Within GGA-PBE, cubic Al1 Mn2 V1 [No. 221] (remark: doubtful) is found to have a net magnetic moment of 0.49 μB per atom. As measured, Al1 Mn2 V1 (Fm-3m) has a saturation moment per atom of 0.475 μB (4.2 K, magnetisation). Within LDA, trigonal S3 Se3 Sn2 V1 [No. 156] (-2% equibiaxial strain in (0001)) is found to have a net magnetic moment of 0.11 μB per atom.